| Formula | Symmetry | System | Method | Remark | Result | experiment |
|---|---|---|---|---|---|---|
| ordered Al0.5Sc0.5N | C2/m | ε_biax = -3% in the (100) plane | HSE06 | - | calculated energy band gap 1.65 eV | - |
| Nb6C2ON3 | Cm | - | SevenNet-l3i5 (machine-learned potential) | - | lowest Γ-point phonon frequency excluding acoustic modes (imaginary reported as negative) 126.6 1/cm | - |
| AlV5 | Cmmm | under 20 GPa pressure | HSE06 | - | lowest Γ-point phonon frequency excluding acoustic modes (imaginary reported as negative) 174.0 1/cm | - |
| Ir2MoSi2 | P-3m1 | - | GGA-PBEsol | - | bulk modulus K 235 GPa | - |
| CsRbLiRhBr6 | P3m1 | - | PET-OMAD-S (machine-learned potential) | - | average volume per atom 30.0 Å3/atom | - |
| ordered Cu2Sn0.5Ge0.5S3 | Cm | ε_biax = +2% in the (100) plane | r²SCAN | - | average volume per atom 19.6 Å3/atom | - |
| C2F6S | P21/m | at 4 GPa | BEEF-vdW | - | calculated E_g (direct) 4.393 eV | - |
| hexagonal yttria | P-3m1 | - | HSE06 | - | calculated energy band gap 5.76 eV | Y2O3 (Ia-3): band gap = 5.8 eV |
| gadolinium tantalate | P2/c | ε_biax = +2% in the (001) plane | HSE06 | without LO-TO splitting | highest-frequency Γ mode without LO–TO splitting 804 1/cm | - |
| Mg3RbCs2H9 | R-3m | -3% [11-20] uniaxial strain, lateral dimensions fixed | HSE06 | - | lowest Γ-point phonon frequency excluding acoustic modes (imaginary reported as negative) 57.10 1/cm | - |
| TiMo3C4 | Cmmm | - | r²SCAN | - | average volume per atom 10.3 Å3/atom | - |
| double perovskite Sr2AlTaO6 | Fm-3m | - | optB88-vdW | - | average volume per atom 12.0 Å3/atom | - |
| Mn2RuC6As6 | P-31m | - | mBEEF | - | calculated energy band gap 0.00 eV | - |
| Cs2PoBrCl5 | I4mm | ε_biax = +2% in the (100) plane | LDA | - | ΔE vs. the undeformed cell 2.510 meV/atom; average in-plane stress (σ_xx + σ_yy)/2 (tensile > 0) 0.648 GPa | - |
| ordered Rb0.5Na0.5ZnP | P-3m1 | - | GGA-PBEsol | - | lowest Γ-point phonon frequency excluding acoustic modes (imaginary reported as negative) 61.40 1/cm | - |
| Ru3Pt2Ni | P4/mmm | +1.5% biaxial strain in the (100) plane | r²SCAN | - | average volume per atom 13.8 Å3/atom | - |
| H3F2 | P1 | under 3 GPa pressure | PET-OMAD-S+D3(BJ) (machine-learned potential) | - | lowest Γ-point phonon frequency excluding acoustic modes (imaginary reported as negative) 52.73 1/cm | - |
| Al7Zn2 | P-31m | - | r²SCAN | doubtful | density of states within about 0.2 eV of the Fermi energy 0.335 states/eV per atom | - |
| CaRaBaTeO6 | F-43m | - | r²SCAN | - | lowest Γ-point phonon frequency excluding acoustic modes (imaginary reported as negative) 85.48 1/cm; average ε_∞ 3.708; static refractive index n(0) averaged over directions 1.926; double refraction (n_e − n_o) 0.000 | - |
| Zn2MgO3 | I-4m2 | - | r²SCAN | - | lattice thermal conductivity at room temperature, averaged over x, y and z 32.50 W/(m·K); in-plane (⊥ c) lattice thermal conductivity at room temperature 36.40 W/(m·K); κ_l,avg (300 K, no isotope scattering) 35.18 W/(m·K) | - |
| CuAu-ordered CuInS2 | P-4m2 | -1.5% biaxial strain in the (110) plane | HSE06 | - | lowest Γ-point phonon frequency excluding acoustic modes (imaginary reported as negative) 66.50 1/cm | - |
| monoclinic gallium sesquisulfide | Cc | - | HSE06 | without LO-TO splitting | highest-frequency Γ mode without LO–TO splitting 409 1/cm | highest zone-centre phonon = 411 cm⁻¹ (powder, infrared spectroscopy) |
| ordered KTa0.5Nb0.5O3 | Imm2 | ε_biax = +2% in the (010) plane | GGA-PBEsol | - | static k value 37.6 | KTa0.5Nb0.5O3 (alloy): static permittivity = 290 (at 12.5 GHz, 350 nm film on R-plane sapphire, resonant cavity) |
| HfPtNi2 | P4/mmm | - | GGA-PBEsol | - | density of states within about 0.2 eV of the Fermi energy 0.280 states/eV per atom; average Fermi velocity 2.533 10⁵ m/s; polycrystalline shear modulus in the Voigt-Reuss-Hill approximation 102.5 GPa; VRH-averaged elastic modulus E 266.1 GPa; elastic tensor component C11 348.2 GPa; elastic tensor component C12 172.6 GPa | - |